DFT results

At the PBEsol level, B2 AuCd (biaxially strained by +1.6% in the (001) plane) shows a V/N of 18.3 Å³/atom. Experimentally, unstrained AuCd (Pm-3m) has a volume of 18.30 Å³/atom (diffraction).
According to LDA, alpha-alane (uniaxial [0001] strain of -2%) (remark: without LO-TO splitting) has a maximum zone-center phonon frequency (no LO-TO splitting) of 1893 cm⁻¹.
According to HSE03, BaTiO3 in Amm2 (+0.5% biaxial strain in the (001) plane) has a calculated direct band gap of 4.093 eV. Experimentally, unstrained BaTiO3 (tetragonal, P4mm) has a smallest direct gap of 3.13 eV (single crystal, 298 K, from k^2 extrapolation, optical absorption edge).
At the PBE level, CuSnF<sub>6</sub> in R-3 shows a net spin moment of 0.12 μB/atom.